PBE0 predicts that F substituting for O (site 3 of 7) in GeSi4O10 (Cm) (1 in 20) has a calculated largest energy gap near the Fermi level of 3.973 eV, a calculated HOMO-LUMO gap of 2.159 eV, a net spin magnetization integrated over the cell of 1 μ_B and a largest on-site spin moment of 0.186 μ_B.
r2SCAN predicts that lithium on the zinc site in Mg2Cu3Zn (No. 194) (1 in 6) has a density of electronic states g(E) within roughly 0.4 eV on either side of the Fermi level of 0.333 states/eV per atom.
TM gives the (001) surface of KInS (Cmcm) (12.0 Å film) a valence band maximum below the vacuum level of 3.70 eV.
r2SCAN gives magnesium manganite (No. 70) a largest on-site spin moment of 3.410 μ_B.
r2SCAN gives Co substituting for Ni (3-fold site) in IrNi2AgO6 (R3) (12.5% Co) (remark: doubtful) a length of lattice vector a of 5.139 Å, a lattice parameter c of 13.93 Å, an average bond length at the dopant site (3 nearest neighbors) of 1.946 Å and a volumetric strain based on volume per atom of 0.061 %.
PBEsol predicts that Sr2Pd4BiSb (No. 15) has a formation enthalpy of -0.67 eV per atom.
HSE06 gives zirconium on the titanium site (site 2 of 2) in Ti8GaC4 (No. 87) (4.17% Zr) a density of electronic states g(E) within roughly 0.4 eV on either side of the Fermi level of 0.398 states/eV per atom.
EV93 gives Ba2ZnBi2(100) (No. 36) (9.7 Å film) a valence band maximum below the vacuum level of 3.08 eV.
MACE-MPA-0 (machine-learned potential) predicts that RhNi2Zn3 (No. 123) has a Hill shear modulus of 55.18 GPa, a Young's modulus (Voigt–Reuss–Hill average) of 147.0 GPa, a c11 of 170.9 GPa, a c12 of 134.5 GPa, a c13 of 127.3 GPa and a c33 of 190.4 GPa.
HSE06 gives Hf3ZnGa3(001) (No. 12) (12.3 Å film) a work function of 4.22 eV.
PBEsol predicts that ZrVNb6 (No. 38) has a density of electronic states g(E) within roughly 0.4 eV on either side of the Fermi level of 1.493 states/eV per atom.
r2SCAN predicts that Ta2NbSiC4 (No. 156) has a density of electronic states g(E) within roughly 0.2 eV on either side of the Fermi level of 0.455 states/eV per atom.
PBEsol predicts that germanium on the gallium site (site 3 of 4) in CdGa5Al5O16 (No. 8) (1 in 5) (remark: doubtful) has a net spin magnetization integrated over the cell of 0.125 μ_B and a largest on-site spin moment of 0.031 μ_B.
r2SCAN gives BaY4In5 (No. 123) a length of lattice vector a of 3.833 Å, a lattice parameter c of 19.43 Å, a ρ of 6.206 g/cm^3, a ⟨dNN⟩ of 3.292 Å and a minimum atomic pair distance r_min of 3.232 Å.
HSE06 predicts that Y8RuCu2(110) (No. 12) (9.6 Å film) has a calculated energy gap of 0.00 eV.
r2SCAN+SOC gives MgY3Ir2RhZn2(010) (No. 38) (18.5 Å film) a density of electronic states g(E) within roughly 0.2 eV on either side of the Fermi level of 0.433 states/eV per atom.
HSE06 predicts that the (001) surface of FeZn2 (Cmcm) (6.3 Å film) has a magnetic moment per atom of 0.96 μB per atom.
HSE06+D3 gives an isolated sheet of antimony trisulfide (No. 14) (1 layer) a valence band maximum below the vacuum level of 6.17 eV.
HSEsol gives HfNbAg(100) (No. 129) (8.5 Å film) a density of electronic states g(E) within roughly 0.2 eV on either side of the Fermi level of 0.637 states/eV per atom.
MS0 predicts that the (100) surface of MgLaZnIn2 (I-4m2) (9.0 Å film) has a density of electronic states g(E) within roughly 0.2 eV on either side of the Fermi level of 0.613 states/eV per atom.
r2SCAN gives BeTlCl3 (No. 12) a V/N of 25.2 Å3/atom.
PBEsol predicts that Cd3Hg2SeTe4 (No. 160) has a V/N of 33.1 Å3/atom.
optB86b-vdW gives bismuth on the tin site in SnTe3 (No. 123) (1 in 8) a density of electronic states g(E) within roughly 0.4 eV on either side of the Fermi level of 0.472 states/eV per atom.
r2SCAN gives Ru5Co(10-10) (No. 155) (8.0 Å film) a work function of 4.36 eV.
HSE06 gives Cu2ZnI4 (No. 121) a calculated largest energy gap near the Fermi level of 3.098 eV and a calculated HOMO-LUMO gap of 3.098 eV. When Cu2ZnI4 (I-42m) is measured, the band gap is 3.1 eV (film, optical absorption).
LDA gives BaGa2Al4 (No. 65) a calculated energy gap of 0.00 eV.
r2SCAN gives Zn substituting for Sn (next to 4 Ag, 2 Cu and 8 Ni) in Ni8AgCu3Sn4 (P4/mmm) (1 in 8) a density of electronic states g(E) within roughly 0.4 eV on either side of the Fermi level of 0.483 states/eV per atom.
r2SCAN gives ordered Hf1.5Zr0.5Se3 (No. 148) a density of electronic states g(E) within roughly 0.4 eV on either side of the Fermi level of 0.431 states/eV per atom and an enthalpy of mixing ΔH_mix from the R-3 end members Hf2Se3 and Zr2Se3 of -3.226 meV per atom.
PBEsol gives LaIrGeN (P4/nmm) a V/N of 17.1 Å3/atom.
HSE06 gives tellurium on the selenium site in germanium diselenide (No. 122) (1 in 32) a length of lattice vector a of 6.032 Å, a lattice parameter c of 9.543 Å, an average bond length at the dopant site (2 nearest neighbors) of 2.561 Å and a volumetric strain based on volume per atom of 0.912 %.
r2SCAN gives a neutral native palladium interstitial in Co3Pd2CuSe8 (No. 160) (28-atom cell) a density of electronic states g(E) within roughly 0.4 eV on either side of the Fermi level of 0.392 states/eV per atom.
r2SCAN gives MgGe2O5 (No. 15) an electron band mass of 0.32 m0.